Computed values

Hg6S5Se in P3m1 was studied in r2SCAN0, where its calculated bandgap energy equals 0.8 eV.
cubic OsSe2 in Pa-3, cubic (-2.4% (001) biaxial strain) was studied in GGA-PBE, where its calculated bandgap energy equals 0.0 eV.
rhombohedral AlY2N3 in R3, rhombohedral was studied in HSE06@PBE, where its calculated bandgap energy equals 3.6 eV.
2H-MnBaO3 in P6_3/mmc, hexagonal was studied in WC (remark: not the ground state; doubtful: so small a gap may close between the k-points), where its calculated bandgap energy equals 0.0 eV.
Within HSE03, trigonal SnZnN2 in P3m1, trigonal is found to have a calculated bandgap energy of 0.0 eV.
Within r²SCAN, monoclinic ordered Hf0.5Ti0.5Si0.5Ge0.5 in Pm, monoclinic (-2% (001) biaxial strain) is found to have a calculated bandgap energy of 0.0 eV.
Within MS2, cubic AlTi3B in Pm-3m, cubic (uniaxial strain ∥ [110]: -3.6%) is found to have a calculated bandgap energy of 0.0 eV.
tetragonal AuBS2 in I-42d, tetragonal was studied in PBE0@PBE, where its calculated bandgap energy equals 3.0 eV.
Within HSE06@PBE, orthorhombic Zn2TlNaBr6 in Pmm2, orthorhombic (5 GPa) is found to have a calculated bandgap energy of 3.2 eV.
Within GFN1-xTB (tight binding), TiO2-II (+1% (010) biaxial strain) is found to have a calculated bandgap energy of 2.0 eV. When TiO2 (Pbcn) is measured, the optical gap is 3.18 eV (nanostructure, roughly, taken as an indirect gap, at an unstated temperature, by EELS and diffuse reflectance, on a nanocrystalline powder).
Pb2HfSnO6 in P4/mmm was studied in r2SCAN+rVV10, where its calculated bandgap energy equals 2.9 eV.
Within HSE06@PBE, monoclinic HfO2 (9 GPa) is found to have a calculated bandgap energy of 6.3 eV. In the lab, HfO2 (monoclinic, P21/c) at ambient pressure shows a band gap of 6.0 eV (approximate).